Calculated properties

orthorhombic Ga2 Pt3 Zn3 (Pmm2, no. 25); DFT-PBE (remark: doubtful: it includes the strain energy of another functional's geometry); E_form -0.3 eV per atom
orthorhombic B7 Ga1 N4 Sb4 (Pmm2, no. 25); PET-OMat-S (machine-learned potential) (remark: doubtful: it includes the strain energy of another functional's geometry); E_form 0.3 eV per atom
Ca2TiRuO6 (P4/mmm); MACE-MPA-0 (machine-learned potential); E_form -2.5 eV per atom
cubic perovskite BaTiO₃; DFT-PBEsol; E_form -3.2 eV per atom; vs lab value: BaTiO3 (P4mm): formation enthalpy = -1659.8 kJ/mol (298 K)
Pb4CI4 (I4/mmm); DFT (LDA); E_form -0.2 eV per atom
SrSnSe2 (R-3m); r²SCAN+rVV10 (remark: doubtful: it includes the strain energy of another functional's geometry); E_form -1.4 eV per atom
La2GeBr2 (R-3m); rev-vdW-DF2; E_form -1.7 eV per atom
monoclinic Mg1 O4 Sn2 (C2/m, no. 12); DFT (LDA); E_form -2.1 eV per atom
trigonal Hf1 N3 Ti1 V1 (P3m1, no. 156); DFT-PBEsol; E_form -1.7 eV per atom
tetragonal Bi2 Br1 O4 Pr1 (P4/mmm, no. 123); DFT (r2SCAN) (remark: doubtful: it includes the strain energy of another functional's geometry); E_form -2.2 eV per atom
YTaSe4 (P-4m2); DFT-PBEsol; E_form -0.9 eV per atom
monoclinic Al1 As3 Ga2 (Cm, no. 8), Cm ordered phase, 44% dissimilar pairs; PBE+D3(BJ) (remark: doubtful: it includes the strain energy of another functional's geometry); E_form -0.3 eV per atom
trigonal Re1 S2 Te2 Ti1 (P3m1, no. 156); r²SCAN+D3(BJ); E_form -0.6 eV per atom
monoclinic Nb3 Pt4 Si4 W1 (Pm, no. 6); DFT-PBEsol; E_form -0.7 eV per atom
tetragonal Cu2 Li1 Zn1 (P4/mmm, no. 123); SevenNet-l3i5 (machine-learned potential); E_form -0.1 eV per atom
tetragonal Fe2 Ni1 (I4/mmm, no. 139), I4/mmm before relaxation; DFT (r2SCAN); E_form -0.1 eV per atom
monoclinic Co1 Ge4 Ni2 Pd1 (Pm, no. 6); DFT-PBE; E_form -0.3 eV per atom
Co3Au3Sn2 (P-6m2); MS2 (remark: doubtful: it includes the strain energy of another functional's geometry); E_form 0.0 eV per atom
tetragonal Mn2 Sn3 Sr2 Zn1 (I4mm, no. 107); SevenNet-0 (machine-learned potential); E_form -0.1 eV per atom
LaVO2S (P4/mmm); DFT (r2SCAN) (remark: doubtful: it includes the strain energy of another functional's geometry); E_form -2.5 eV per atom
Cs2Te (Fdd2); DFT (LDA); E_form -1.1 eV per atom; vs lab value: Cs2Te (Pnma): formation enthalpy = -361.42 kJ/mol (solution calorimetry)
hexagonal B1 Ni6 Pb2 (P6̄2m, no. 189); DFT (r2SCAN); E_form 0.1 eV per atom
B2 HfRu (Pm3̄m, no. 221); optB88-vdW; E_form -0.9 eV per atom; vs lab value: formation enthalpy = -183.6 kJ/mol (calorimetry)
tetragonal Co1 Mn1 Ni1 Pd1 (P4mm, no. 99); DFT-PBEsol; E_form 0.1 eV per atom